Calculated properties

[PET-OMat-S (machine-learned potential)] MnFeB2 (space group Amm2), neutral Mn-on-Fe antisite, 24-atom cell, from the pure elements: defect formation enthalpy ΔHf = -0.33 eV
[r²SCAN+SOC] Ti2Mo2Rh (space group No. 139) (remark: doubtful: it includes the strain energy of another functional's geometry): E_f = -0.51 eV atom⁻¹
[r²SCAN+rVV10] gamma-InSe, two-dimensional structure, number of layers: 1: EA = 4.26 eV [expt.: InSe (layered, R3m): electron affinity 4.45 eV (few layers)]
[HISS] beta-Nb2C (space group P-31m), (11-20) surface, 5.4 Å film: workfunction = 3.26 eV
[DFT (r2SCAN)] WTiC2 (space group No. 157): E_f = -0.07 eV atom⁻¹
[DFT (PBEsol)] Hf2S (space group No. 164): bulk modulus = 145 GPa
[r²SCAN+SOC] ZnPb3Se4 (space group Pm-3m): theoretical VBM–CBM gap = 0.00 eV
[optB88-vdW] Nb3Mo3Al2C4 (space group P3m1), neutral Al interstitial, 48-atom cell (remark: doubtful: the cells may differ in a second way, such as a distortion that only some of them made, so their differences needn't come from the stated change): N(E) within ~0.4 eV of EF = 0.536 states/eV per atom
[DFT (PBEsol)] Sc4ZrPd5 (space group No. 123), (110)-oriented surface, thickness t = 9.1 Å: γ_surf = 1.32 J/m2
[DFT (PBEsol)] PdPtGe (space group No. 186), aluminum-for-germanium substitution, 1 of 12 replaced: N(E) within ~0.4 eV of EF = 0.355 states/eV per atom
[hybrid DFT (HSE06)] CsAuS (space group Cmcm), P substituting for S, 1 in 8: unit cell dimension a = 7.118 angstrom, cell length b = 8.605 angstrom, lattice parameter c = 6.984 angstrom, average distance from the impurity site to the 2 nearest atoms = 2.302 angstrom, volumetric strain based on volume per atom = 0.643 %
[r²SCAN+D3(BJ)] LiH3NI (space group No. 4), neutral hydrogen vacancy (site 3 of 3), 24-site supercell: M_tot per cell = 1 μ_B
[hybrid DFT (HSE06)] PdNi4S8 (space group No. 216), (001)-oriented surface, thickness t = 4.7 Å: theoretical min. direct gap = 0.610 eV
[PBEsol+D3] B7N4P3 (space group No. 8), two-dimensional structure, number of layers: 1 (remark: doubtful: it includes the strain energy of another functional's geometry): E_f = -0.38 eV atom⁻¹
[DFT (PBEsol)] hexagonal Ni3In, tin-for-indium substitution, 1 of 6 replaced: unit cell dimension a = 5.261 angstrom, lattice parameter c = 4.166 angstrom, average distance from the impurity site to the 12 nearest atoms = 2.623 angstrom, volumetric strain based on volume per atom = -0.161 %
[DFT (r2SCAN)] W3Rh5 (space group No. 38), neutral rhodium vacancy (site 3 of 3), W-rich limit, 32-atom supercell: defect formation enthalpy ΔHf = 2.92 eV
[OFR2] Pt2Pd3 (space group I4/mmm), neutral Pd vacancy (next to 4 Pd and 8 Pt), 25-atom cell, Pd-rich (remark: doubtful: it includes the strain energy of another functional's geometry): defect formation enthalpy ΔHf = 1.22 eV
[hybrid DFT (HSE06)] Cs2N3Cl (space group No. 127): D_calc = 3.505 g/cm³, mean nearest-neighbor separation = 2.291 angstrom, unit cell dimension a = 6.284 angstrom, lattice parameter c = 8.237 angstrom, average nearest-neighbor distance around Cl (CN = 18) = 4.048 angstrom
[hybrid DFT (HSE06)] SrMn2Sb2 (space group No. 164), sulfur-for-antimony substitution, 1 of 12 replaced (remark: doubtful): M_tot per cell = 0.500 μ_B, maximum spin magnetic moment on a single atom = 4.409 μ_B
[DFT (r2SCAN)] Sn3Ge4 (space group No. 166): unit cell dimension a = 4.292 angstrom, lattice parameter c = 73.64 angstrom
[HSE12s] RbLiBr2 (space group No. 71): theoretical min. direct gap = 5.486 eV
[optB86b-vdW] Sr2Mn4SiGe3 (space group No. 38) (remark: doubtful: it includes the strain energy of another functional's geometry): E_f = -0.22 eV atom⁻¹
[DFT (r2SCAN)] Y8ZnP3Te4 (space group R-3m): N(E) within ~0.4 eV of EF = 0.402 states/eV per atom
[WC] Nb4N5 (space group No. 87), (110)-oriented surface, thickness t = 19.3 Å: N(E) within ~0.2 eV of EF = 0.220 states/eV per atom
[rev-vdW-DF2] Ti2MoCu (space group No. 225), (110)-oriented surface, thickness t = 6.5 Å: workfunction = 4.50 eV
[DFT (r2SCAN)] FeCoAl2 (space group No. 123): N(E) within ~0.4 eV of EF = 0.617 states/eV per atom, spin polarization ratio near the Fermi energy = -63.50 %, maximum spin magnetic moment on a single atom = 0.873 μ_B
[DFT (r2SCAN)] cubic BaF2 (space group Fm-3m), (110) surface, 8.7 Å film: EA = 0.38 eV
[PET-OMAD-S (machine-learned potential)] La2Cu3AuAs4 (space group No. 115), neutral arsenic vacancy (site 1 of 3), 40 atoms per supercell, pure elements as reference: defect formation enthalpy ΔHf = 0.50 eV
[HSE12s] LaBrI2 (space group No. 63), two-dimensional structure, 2 layers thick: theoretical min. direct gap = 3.413 eV
[r²SCAN+rVV10] InAl5P2As4 (space group No. 6), cadmium-for-indium substitution, 1 of 4 replaced (remark: doubtful: the moment doesn't fit the electron count, so bands are partly filled on this k-mesh): M_tot per cell = 0.750 μ_B, maximum spin magnetic moment on a single atom = 0.102 μ_B
[HSE06@PBE] Li2SnO3 (space group Cmc21): theoretical min. direct gap = 3.713 eV
[hybrid DFT (HSE06)] CaAl2O4 (space group No. 11), sodium-for-calcium substitution, 1 of 4 replaced: theoretical largest gap near EF = 6.795 eV, theoretical HOMO-LUMO gap = 0.000 eV